## Hg$_2$Zn$_6$S$_7$Se [P3m1]
GGA-PBE results
volume: 22 A^3/atom

## RuAl$_2$ [P4/mmm]
DFT-LDA results
electronic DOS in a window of about ±0.2 eV centered on the Fermi energy: 0.348 states/eV per atom
mean Fermi velocity ⟨v$_F$⟩: 8.558 10⁵ m/s

## GeSi$_3$O$_8$ [Cmmm]
GGA-PBEsol results
a: 5.987 angstrom
cell length b: 6.033 angstrom
c-axis length: 5.474 angstrom
theoretical density: 4.785 g/cm^3
nearest-neighbor distance averaged over all atoms: 1.783 angstrom
shortest center-to-vertex distance in the Si coordination polyhedron: 1.765 angstrom

## Cu2GaAlO4 [P-3m1], +3% biaxial strain in the (0001) plane
GGA-PBEsol results
volume: 11 A^3/atom

## CaGe$_2$ [I4/mmm]
revTPSS results
volume: 22 A^3/atom

## stishovite (SiO$_2$), -1.5% uniaxial strain along [100]
non-SCC DFTB (tight binding) results
volume: 7 A^3/atom
measured: unstrained SiO2 (P42/mnm): volume = 7.77 Å³/atom (diffraction)

## Zn$_7$S$_6$Se [R3m]
SevenNet-l3i5 (machine-learned potential) results
wavenumber of the lowest-lying optical phonon at the Brillouin zone centre (negative if imaginary): 33.17 cm^-1

## InGaAlP3 [P3m1], +1.5% shear strain between [0001] and [11-20]
PET-OMAD-S (machine-learned potential) results
strain energy E$_s$: 0.476 meV per atom
shear stress component: 0.468 GPa

## InGaAlN$_3$ [P3m1]
B3LYP results
computed minimum direct band gap: 2.429 eV

## wurtzite InSb, +2% biaxial strain in the (0001) plane, other dimensions held
TPSS results
computed band-gap energy: 0.0 eV
measured: unstrained InSb (ZnS type, F-43m): band gap = 0.17 eV (298 K)

## VCuBr$_2$F [P2/m], at 10 GPa
LAK results
total magnetic moment per atom: 0.6 μB per atom

## LiPbP [P4$_2$/mmc]
GGA-PBEsol results
theoretical density: 5.373 g/cm^3
nearest-neighbor distance averaged over all atoms: 2.536 angstrom
a: 4.697 angstrom
c-axis length: 6.866 angstrom
average P-site bond length (2 nearest neighbors): 2.349 angstrom